DFT results

compound  symmetry  system  expt.  theory  result
HfSSe  -  two-dimensional crystal  -  PBE  unit-cell parameter a 3.708 Å; distance between the outermost atomic planes 3.024 Å
HgTiN2  P3m1  -  -  PBE  unit-cell parameter a 3.430 Å; c 5.770 Å
Ni3Pd3Rb4S8  C2  chromium substituting for nickel (site 3 of 3), sublattice concentration 1/6  -  r²SCAN  unit-cell parameter a 5.896 Å; unit-cell parameter b 27.41 Å; c 6.058 Å; average distance from the dopant site to its 4 nearest neighbors 2.374 Å; relative variation of the volume per atom 1.176 %
Cu2AgCo  P-6m2  -  -  PBEsol  unit-cell parameter a 2.617 Å; c 8.516 Å; density 9.665 g/cm^3; mean nearest-neighbour distance 2.522 Å; smallest interatomic separation 2.490 Å
GeSi15  Amm2  -  -  r²SCAN  unit-cell parameter a 7.717 Å; unit-cell parameter b 7.711 Å; c 10.89 Å
C  -  two-dimensional crystal  -  PBE  unit-cell parameter a 2.465 Å; distance between the outermost atomic planes 0.000 Å
Mg3SbBi  P3m1  biaxially strained by -0.8% in the (0001) plane  -  PBEsol  unit-cell parameter a 4.566 Å; c 7.294 Å
Al8CoLu2  Cmmm  lanthanum substituting for lutetium, sublattice concentration 1/6  -  PBEsol  unit-cell parameter a 5.875 Å; unit-cell parameter b 5.889 Å; c 10.99 Å; average distance from the dopant site to its 12 nearest neighbors 2.998 Å; relative variation of the volume per atom 1.609 %
I-WCu2S4  I-42m  -  a = 5.444, c = 10.069 Å (powder XRD)  PBE+D3(BJ)  unit-cell parameter a 5.395 Å; c 9.812 Å; density 5.108 g/cm^3; mean nearest-neighbour distance 2.260 Å; average interlayer spacing 4.906 Å
KS  P-62m  -  a = 8.49, c = 5.84 Å (Na2O2 type, X-ray diffraction), density 1.97 g/cm³  PBE  unit-cell parameter a 8.583 Å; c 5.924 Å; density 1.876 g/cm^3; mean nearest-neighbour distance 2.675 Å; average distance between each S atom and its closest neighbour 2.141 Å
Rb2KTaO8  I-42m  -  -  PBEsol  unit-cell parameter a 7.002 Å; c 7.780 Å
Zr4HfC2N3  Cm  boron substituting for carbon (next to 2 Hf and 4 Zr), sublattice concentration 1/6  -  PBE  unit-cell parameter a 10.90 Å; unit-cell parameter b 3.284 Å; c 8.048 Å; average distance from the dopant site to its 6 nearest neighbors 2.334 Å; relative variation of the volume per atom 0.745 %